Simulation summary

AsCsH2 [Cm] by DFT (LDA) → atomic volume 21.5 Å³ per atom
Cd2PdY3 [P4/mmm] by DFT-HSE06 → theoretical band gap Eg 0.00 eV
Sn3S4Se2 [C2/m] by HSE06+D3(BJ) → wavenumber of the lowest-lying optical phonon at the Brillouin zone centre (negative if imaginary) 50.90 cm^-1
Mg3Sb2 [P-3m1], uniaxial strain ε = +1.5% along [0001] by DFT (LDA) → atomic volume 25.6 Å³ per atom [experiment: unstrained Mg3Sb2 (P-3m1): volume = 26.18 Å³/atom (diffraction)]
CdZnSi2As4 [I-4], +2% biaxial strain in the (100) plane by DFT-PBEsol → atomic volume 22.9 Å³ per atom
Mn2PtGe [P4/mmm], -3.6% uniaxial strain along [100] by HSE12 → theoretical band gap Eg 0.00 eV
Al2Ga3NSb4 [R3m] by DFT-r2SCAN → formation energy per atom 0.01 eV/atom
Zn2GeTe4 [I-42m], -1.5% uniaxial strain along [100] by B3PW91 → theoretical band gap Eg 1.71 eV
Pt7Ag [Fm-3m] by N12 → formation energy per atom -0.01 eV/atom
cubic Mn2RuSn [F-43m] by optPBE-vdW → net magnetic moment μ 1.77 Bohr magnetons per atom
Ir2Si [Fm-3m] by DFT-PBEsol → bulk modulus B0 276 GPa
LaHBr2 [R3m] by rVV10 → formation energy per atom -1.84 eV/atom